DFT results

## Zn15CoV16O48 (P1)
r2SCAN+U results
atomic volume: 10.6 Å³/atom

## Mn10Pb3Si3 (Cm)
r2SCAN results
atomic volume: 17.2 Å³/atom

## Zr27Ti26MoC54 (No. 2)
r2SCAN results
atomic volume: 11.6 Å³/atom

## hexagonal Li2O2 (No. 194)
r2SCAN+rVV10 results
atomic volume: 7.9 Å³/atom
observed: volume 8.47 Å³/atom (diffraction)

## DySbTe3 (R3m)
HSE06+D3 results
atomic volume: 30.9 Å³/atom

## Mg3Rh3In (No. 166)
r2SCAN results
atomic volume: 17.1 Å³/atom

## La4ScN4 (No. 87)
r2SCAN results
atomic volume: 19.3 Å³/atom

## YGaTe3 (Cmc21)
rev-vdW-DF2 results
atomic volume: 33.9 Å³/atom

## Ti2CoNi5 (No. 63)
r2SCAN results
atomic volume: 11.4 Å³/atom

## Ni7B3 (No. 186)
revTPSS results
atomic volume: 8.8 Å³/atom

## V64ZnSi31C32 (No. 187)
r2SCAN results
atomic volume: 11.2 Å³/atom

## cadmoselite (CdSe)
HSE06+D3 results
atomic volume: 27.7 Å³/atom
observed: volume 28.05 Å³/atom (diffraction)

## Ce2Nd2O7 (Fd-3m)
r2SCAN results
atomic volume: 15.4 Å³/atom

## TlTaWO6 (No. 46)
r2SCAN+rVV10 results
atomic volume: 15.5 Å³/atom

## Ni3PtSi4 (No. 11)
r2SCAN results
atomic volume: 12.7 Å³/atom

## CuInGeS4 (No. 82)
r2SCAN+rVV10 results
atomic volume: 21.2 Å³/atom